DFT results

Q: What does PET-OMAD-S (machine-learned potential) give for NiAsS (P213)?
A: The atomic volume is 15 A^3/atom.
In experiments on NiAsS (P213), the volume is 15.28 Å³/atom (diffraction).

Task: estimate the rev-vdW-DF2 result for TiAg (P4/nmm).
Answer: atomic volume 17 A^3/atom
As measured, TiAg (P4/mmm) has a volume of 17.17 Å³/atom (diffraction).

Task: estimate the PET-OMat-S+D3(BJ) (machine-learned potential) result for wurtzite carborundum (+0.5% biaxial strain in the (10-10) plane).
Answer: atomic volume 10 A^3/atom
Experiment gives unstrained SiC (P63mc) a volume of 10.34 Å³/atom (diffraction).

Task: estimate the DFT (PBEsol) result for CaRu2P2 (I4/mmm).
Answer: atomic volume 16 A^3/atom

Q: What does PBEsol+D3(BJ) give for K4TeSe (P4/mmm)?
A: The atomic volume is 38 A^3/atom.

Task: estimate the DFT (LDA) result for ordered Ga0.5Al0.5Sb (R-3m).
Answer: atomic volume 23 A^3/atom

Q: What does DFT (PBE) give for YOs2Si2 (I4/mmm)?
A: The atomic volume is 17 A^3/atom.

Task: estimate the LDA+U result for wurtzite zinc monosulfide (P6_3mc).
Answer: atomic volume 18 A^3/atom
As measured, it has a volume of 19.81 Å³/atom (diffraction).

Task: estimate the DFT (r2SCAN) result for PtS (P42/mmc) (+1.5% uniaxial strain along [001]).
Answer: atomic volume 19 A^3/atom
In experiments on unstrained PtS (P42/mmc), the volume is 18.36 Å³/atom (diffraction).

Task: estimate the DFT (PBEsol) result for AlB2-type tantalum diboride (P6/mmm).
Answer: atomic volume 9 A^3/atom
When it is measured, the volume is 8.98 Å³/atom (diffraction).

Q: What does DFT (PBE) give for zinc-blende GaSb (F-43m) (-2% biaxial strain in the (001) plane)?
A: The atomic volume is 30 A^3/atom.

Task: estimate the PET-MAD-S 1.6 (machine-learned potential) result for ordered ZnS0.5Te0.5 (P-4m2).
Answer: atomic volume 24 A^3/atom